Calculated properties

BaSrZr2O6 in P4/mmm; SevenNet-l3i5 (machine-learned potential); K_0 151 GPa
VHI in P63/mmc; PET-OMat-S (machine-learned potential); K_0 39 GPa
V in Im-3m; GGA-PBEsol; K_0 198 GPa [lab value: bulk modulus = 151 GPa (polycrystal, 295 K, ultrasonic interferometry)]
RbCaCl3 (rubidium calcium chloride) in Pm-3m; LDA; K_0 33 GPa
NbSiBi in P4/nmm; GGA-PBEsol; K_0 126 GPa
L12 TaIr3 in Pm-3m; SevenNet-l3i5 (machine-learned potential); K_0 336 GPa
rock-salt tin monoselenide, using the PbSe cell parameters; GGA-PBEsol; K_0 40 GPa [lab value: unstrained SnSe (alpha-SnSe, GeS type, orthorhombic Pnma): bulk modulus = 31.1 GPa (synchrotron powder XRD in DAC)]
CuZnO2 in R3m; MACE-MPA-0 (machine-learned potential); K_0 119 GPa
Ta2Ir in I4/mcm; PET-OMat-S (machine-learned potential); K_0 234 GPa
CoPt2Ni in Pmmm; SevenNet-l3i5 (machine-learned potential); K_0 220 GPa
face-centered cubic palladium; optB88-vdW; K_0 174 GPa [lab value: bulk modulus = 187 GPa (fcc)]
MnFeCo in P3m1; MACE-MPA-0 (machine-learned potential); K_0 124 GPa
cubic PbTiO3 in Pm-3m; r²SCAN; K_0 193 GPa [lab value: PbTiO3 (P4mm): bulk modulus = 81.56 GPa]
Ir7Ni in C2/m; GFN1-xTB (tight binding); K_0 185 GPa
Ag3Cu3Sn2 in Pm; PET-OMAD-S (machine-learned potential); K_0 103 GPa
In2ClBr in P4/mmm; WC; K_0 32 GPa